compound	space group	case	method	remark	result	experiment
gallium niobate	F-43m	+1.5% uniaxial strain parallel to [110]	N12	without LO-TO splitting	highest-frequency Γ mode without LO–TO splitting 1018 cm-1	-
Cd2 Cu1 Ti2 Zr1	I4/mmm	-	MACE-MPA-0 (machine-learned potential)	-	cell volume per atom 18.3 A^3/atom	-
As1 Mg2 P1 Sr1	P3m1	SL with (m, n) = (3, 3)	B1WC	-	computed band gap 2.05 eV	-
titanium trichloride	R-3	at 3 GPa	LDA	-	cell volume per atom 18.9 A^3/atom	TiCl3 (R-3) at ambient pressure: volume = 24.04 Å³/atom (diffraction)
CsIrTe2	R-3m	+0.75% uniaxial strain along [0001]	HSE06	-	computed band gap 1.59 eV	-
TiMo2Ir	F-43m	on the lattice of TiMo2Al	vdW-DF-cx	-	electronic DOS in a window of about ±0.2 eV centered on the Fermi energy 0.878 states/eV per atom; Fermi-surface average of v_F 3.118 10⁵ m/s	-
Cu2 Ga2 Hf1 Mg1	P-3m1	-	PET-OMAD-S (machine-learned potential)	-	elastic constant C44 35.16 GPa; Poisson's ratio (Hill) 0.246; longitudinal sound speed in the polycrystalline material 4.296 km s⁻¹; polycrystalline transverse sound velocity 2.492 km s⁻¹; θ_D from the mean sound velocity 329.0 K	-
Hg5 Se2 Te3	R3m	+1.5% strain along the [1-100] axis, no transverse cell relaxation	SevenNet-l3i5 (machine-learned potential)	-	lowest optical phonon frequency at Γ (imaginary shown as negative) 16.37 cm-1	-
Bi1 Hf1 Ti2	P4/mmm	-	HSE12s	-	electronic DOS in a window of about ±0.2 eV centered on the Fermi energy 0.685 states/eV per atom; Fermi-surface average of v_F 3.279 10⁵ m/s; G_VRH 63.81 GPa; Hill-averaged Young's modulus 162.8 GPa; elastic constant C11 169.3 GPa; elastic constant C12 121.4 GPa	-
pyrochlore lutetium titanate	-	-	HSEsol	-	computed lowest direct band-gap energy E_dir 4.301 eV	-
Hf2 Mn1	I4/mmm	-	HSE03+SOC	-	electronic DOS in a window of about ±0.2 eV centered on the Fermi energy 0.983 states/eV per atom; Fermi-surface average of v_F 2.827 10⁵ m/s	-
SrAg2P	I-4m2	-	SCAN+rVV10	-	electronic DOS in a window of about ±0.2 eV centered on the Fermi energy 0.521 states/eV per atom; Fermi-surface average of v_F 3.800 10⁵ m/s	-
Bi1 F1 Te1	P3m1	-	SevenNet-l3i5+D3(BJ) (machine-learned potential)	without LO-TO splitting	highest-frequency Γ mode without LO–TO splitting 196 cm-1	-
Al3 As3 In2 P2	Imm2	-	PET-OMat-S (machine-learned potential)	-	formation energy -0.39 eV per atom	-
N1 Ni1 Sr2 Zn1	P4/mmm	-	rev-vdW-DF2	-	electronic DOS in a window of about ±0.2 eV centered on the Fermi energy 0.709 states/eV per atom	-
Al9 Ti2 W1	Fmmm	-	PBEsol+DMFT	-	largest long-lived d-shell local moment in the paramagnetic state 0.165 μ_B; largest instantaneous d-shell magnetic moment 1.650 μ_B; mass enhancement m*/m 1.126	-
β1-Cu3Al	Fm-3m	-	LDA	-	cell volume per atom 11.6 A^3/atom	-
indium monotelluride-II	-	biaxially strained by +2.4% in the (111) plane, cell otherwise fixed	HSE06	-	computed band gap 0.00 eV	unstrained InTe (tetragonal TlSe-type, I4/mcm): band gap = 0.4 eV (77 K, scanning tunnelling spectroscopy)
Sn1 Ti2 Zn1	P4/mmm	-	HSE06	-	θ_D from the mean sound velocity 425.9 K	-
Ag5 Au1 Cu2	I4/mmm	-	r²SCAN	-	formation energy 0.05 eV per atom	-
Al1 Se3 Te1 Tl1 Zn1	P1	(001)-plane biaxial strain: -1%	HSE06	-	computed band gap 1.34 eV	-
aluminum monoxycarbide	P-4m2	(001)-plane biaxial strain: +3%	MACE-MPA-0 (machine-learned potential)	-	strain-induced change in total energy 17.87 meV atom⁻¹; average in-plane stress (σ_xx + σ_yy)/2 (tensile > 0) 8.036 GPa	-
Co2 Mn1 Sn3	Cmmm	(100)-plane biaxial strain: +2%	r²SCAN	-	longest center-to-vertex distance in the Sn coordination polyhedron 3.182 Å	-
Ge1 In2 Pb1 Te2	Cm	-	r2SCAN+rVV10	-	bulk modulus B_0 28 GPa	-
Mg3 Se5 Te1 Zn3	P3m1	-	PBEsol	-	θ_D from the mean sound velocity 237.8 K	-
Al3 As2 Ga1 N2	Amm2	-	vdW-DF2	-	electronic DOS in a window of about ±0.2 eV centered on the Fermi energy 0.138 states/eV per atom	-
Hg1 Na2 S2	I4/mmm	-	PBEsol	-	static k value 7.1	-
WRh2Al	P4/mmm	-	PET-OMAD-S (machine-learned potential)	-	G_VRH 129.0 GPa; Hill-averaged Young's modulus 327.9 GPa; elastic constant C11 434.0 GPa; elastic constant C12 118.3 GPa; elastic constant C13 175.4 GPa; elastic constant C33 338.6 GPa	-
Ag1 Ba1 Zn2	Fm-3m	cell parameters taken from BaMgZn₂	LDA	-	electronic DOS in a window of about ±0.2 eV centered on the Fermi energy 0.890 states/eV per atom; Fermi-surface average of v_F 4.161 10⁵ m/s	-
Mo1 Ti3	P4/nmm	-	MACE-MPA-0 (machine-learned potential)	-	lowest optical phonon frequency at Γ (imaginary shown as negative) 52.54 cm-1	-
Pb1 Se4 Sr3	P4/mmm	biaxially strained by +1% in the (001) plane, cell otherwise fixed	HSE06	-	computed lowest direct band-gap energy E_dir 1.833 eV	-
Ge2SeTe	R3m	-	LDA	-	formation energy -0.13 eV per atom	-